Computed values

PdGa in #198 by vdW-DF-cx -> longitudinal speed of sound 4.77 km/s, transverse speed of sound 2.40 km/s, Debye temperature 327 K
cubic strontium titanate by PBEsol -> formation energy -3.25 eV per atom [experiment: formation enthalpy -398.9 kcal/mol]
skutterudite cobalt triarsenide by BEEF-vdW -> isotropic shear modulus 80.1 GPa, isotropic Young's modulus 191 GPa, isotropic Poisson's ratio 0.190, elastic constant C11 223 GPa, elastic constant C12 42.1 GPa, elastic constant C13 42.1 GPa
rhombohedral antimony telluride in #166 by vdW-DF3-opt2 (remark: without LO-TO splitting) -> highest zone-center phonon frequency 162 cm⁻¹ [experiment: highest zone-centre phonon 165 cm⁻¹ (rhombohedral, Raman spectroscopy)]
green phase BaHo2CuO5 by r²SCAN+rVV10 (remark: 4f moments left out) -> spin moment of Cu 0.63 μB
Bi2Ge3O9 in #176 by BEEF-vdW -> lattice constant a 7.156 Å, lattice constant c 10.203 Å [experiment: a = 7.006, c = 9.786 Å (diffraction)]
tetragonal lanthanum dicarbide by optB88-vdW -> formation energy -0.30 eV per atom [experiment: formation enthalpy -17 kcal/mol (298 K)]
magnesium silicide in #225 by PBE -> formation energy -0.16 eV per atom [experiment: formation enthalpy -67 kJ/mol, or -0.23 eV/atom]
B1 silver bromide by vdW-DF-cx -> TO phonon at Γ 90.8 cm⁻¹ [experiment: zone-centre TO phonon 79.6 cm⁻¹ (single crystal, 298 K)]
LaPt in Cmcm by optB88-vdW -> formation energy -1.28 eV per atom [experiment: formation enthalpy -199 kJ/mol (298 K, high temperature calorimetry)]
Na2W2O7 in Cmce by r²SCAN0 -> theoretical band gap 6.66 eV
SmPd2Al3 in #191 by HSE06+D3 -> formation energy -0.99 eV per atom